DFT results

Experiment gives Ni1 O1 (phase not stated) a band gap of 4.0 eV (bulk, approximate value). At the rev-vdW-DF2 level, tetragonal Ni1 O1 in P4<sub>2</sub>/mmc shows a theoretical electronic band gap of 0.0 eV.
At the PBEsol level, tetragonal Cu1 Ru1 Sc2 in P4/mmm shows a bulk modulus K of 128 GPa.
At the PET-OMAD-S+D3(BJ) (machine-learned potential) level, YLu2F3Br6 in C2/m (remark: without LO-TO splitting) shows an ω<sub>max</sub>(Γ) of 482 cm^-1.
According to PET-OMAD-S (machine-learned potential), rhombohedral La1 Rb1 Se1 Te1 in R3m has a V/N of 36 A^3/atom.
According to PBEsol, Ga2Te5 in I4/m (+1.2% uniaxial strain along [001]) has a lowest zone-center optical phonon frequency (negative if imaginary) of 58.94 cm^-1.
According to r2SCAN, tetragonal Al1 Ga2 N4 Sc1 in P-4m2 has a V/N of 12 A^3/atom.
At the HSE03 level, monoclinic Ag1 Au1 Ba1 F6 in C2 shows a V/N of 19 A^3/atom.
At the DSH level, RbScGeCl6 in P312 (-1.5% biaxial strain in the (10-10) plane) shows a theoretical smallest valence-to-conduction band gap at the same k-point of 6.300 eV.
At the SevenNet-0 (machine-learned potential) level, LiCuGa2Se2S2 in C2 shows a bulk modulus K of 49 GPa.
According to WC, monoclinic Au1 Ga2 Mg4 Pt3 in C2 (under biaxial strain of +1% in the (001) plane) has a theoretical electronic band gap of 0.0 eV.
As measured, Ba1 O2 (I4/mmm) has a highest zone-centre phonon of 843 cm⁻¹ (powder, Raman). According to PBEsol, orthorhombic Ba1 O2 in Cmcm (remark: without LO-TO splitting) has an ω<sub>max</sub>(Γ) of 892 cm^-1.
According to PET-OMAD-S (machine-learned potential), monoclinic Mg4 N6 P1 Ta1 in Cm (remark: without LO-TO splitting) has an ω<sub>max</sub>(Γ) of 917 cm^-1.
In experiments on SiO2 (amorphous, fused silica), the band gap is 8.9 eV. According to DD-RSH-CAM, seifertite (SiO2) in Pbcn has a theoretical electronic band gap of 9.9 eV.
According to LDA, MgHf2Ti in P4/mmm has a V/N of 20 A^3/atom.
At the PBEsol level, BaCu2 in P6/mmm shows an elastic constant C<sub>13</sub> of 32.10 GPa, an elastic constant C<sub>33</sub> of 58.87 GPa, an elastic constant C<sub>44</sub> of 22.68 GPa, a Poisson's ratio (Hill) of 0.305, a polycrystalline longitudinal elastic wave velocity v<sub>l</sub> of 3.424 km/s and a transverse wave speed c<sub>T</sub> in a polycrystalline solid of 1.813 km/s.
According to r2SCAN+SOC, Y2La4Pd3Pt3 in I4/mmm has a D(E) averaged from about 0.4 eV below to about 0.4 eV above E<sub>F</sub> of 0.684 states/eV per atom.